BEEF-vdW predicts that a TiNiSi(101̄0) slab (P6̄2m, #189) (film thickness 15.7 Å) has a theoretical band gap of 0.00 eV.

DFT-HSE06 gives a MgZr₃Pt₂PdAl₂(010) slab (Amm2, #38) (film thickness 12.4 Å) a theoretical band gap of 0.00 eV.

DFT (LDA) gives Cu2Sb-type manganese aluminum germanide (P4/nmm, #129) a theoretical band gap of 0.00 eV. Measurements on MnAlGe (P4/nmm) find a band gap of 0 eV (metallic, no gap).

DFT-HSE06 predicts that an ordered Cd₀.₆Hg₀.₄Se(112̄0) slab (R3m, #160) (film thickness 4.3 Å) has a theoretical band gap of 2.34 eV.

DFT-HSE06 predicts that a CaPdCuGa(112̄0) slab (R3m, #160) (film thickness 17.1 Å) has a theoretical band gap of 0.00 eV.

DFT-HSE06 predicts that a thin film exposing the (112̄0) face of PdTe (palladium monotelluride) (thickness ≈ 10 Å, Pt substituted for the outermost Pd) has a theoretical band gap of 0.00 eV.

DFT-HSE06 gives a La₂ZnSi(010) slab (P2₁/m, #11) (film thickness 6.2 Å) a theoretical band gap of 0.00 eV.

DFT-HSE06 predicts that the (11-20) surface of FrLuSe2 (R-3m) (10.3 Å film) has a theoretical band gap of 2.52 eV.

HISS predicts that a Co₂AuCuSn₄(101̄0) slab (P3̄m1, #164) (film thickness 7.0 Å) has a theoretical band gap of 0.00 eV.

HISS+SOC predicts that a La₄RuIr(100) slab (Cmmm, #65) (film thickness 18.8 Å) has a theoretical band gap of 0.00 eV.

DFT-PBEsol predicts that a MgZn₂N₂(101̄1) slab (P3̄m1, #164) (film thickness 7.7 Å) has a theoretical band gap of 0.42 eV.

DFT-HSE06 predicts that a hafnium lead carbide MAX phase(112̄0) slab (film thickness 5.0 Å) has a theoretical band gap of 0.00 eV.

DFT-r2SCAN gives SrMoWS₆ (C2, #5) a theoretical band gap of 0.67 eV.

DFT-HSE06 gives a thin film exposing the (100) face of SrPdZnSn₂ (slab thickness of about 9 Å, indexed in the ordered cell, Pd atoms nearest the surface replaced with Ni) a theoretical band gap of 0.00 eV.

DFT-HSE06 gives a BaCuBiTe₃(010) slab (P2₁/m, #11) (film thickness 13.2 Å) a theoretical band gap of 1.45 eV.

r2SCAN-L gives the (001) surface of Sc2SbSe (Pnma) (20.2 Å film) a theoretical band gap of 0.00 eV.

PBEsol+SOC predicts that a MnCo₂(010) slab (Cmcm, #63) (film thickness 6.3 Å) has a theoretical band gap of 0.00 eV.

vdW-DF predicts that SnO (tin(II) oxide) (Pca2₁, #29) has a theoretical band gap of 2.10 eV. In the lab, SnO (P4/nmm) shows a band gap of 0.7 eV.

vdW-DF2 predicts that SrMgSi₄ (P6/mmm, #191) has a theoretical band gap of 0.00 eV.

HISS+SOC predicts that a Hf₂CN₄(101̄1) slab (P3̄m1, #164) (film thickness 5.7 Å) has a theoretical band gap of 4.44 eV.

DFT-HSE06 gives orthorhombic indium(II) sulfide a theoretical band gap of 1.64 eV. Measurements on InS (Pnnm) find a band gap of 2.07 eV (β, orthorhombic, indirect).

r2SCAN+SOC predicts that a LaIrIn₂(010) slab (Cmcm, #63) (film thickness 15.3 Å) has a theoretical band gap of 0.00 eV.

DFT-HSE06 predicts that a Cs₂NaCrF₆(110) slab (Fm3̄m, #225) (film thickness 9.2 Å) has a theoretical band gap of 5.07 eV.

DFT-r2SCAN gives ordered Zr₀.₅Ti₀.₅O₂ (I4̄m2, #119) a theoretical band gap of 2.63 eV. Experiment gives Zr0.5Ti0.5O2 (alloy, Pbcn) a band gap of 3.65 eV (diffuse reflectance at room temperature).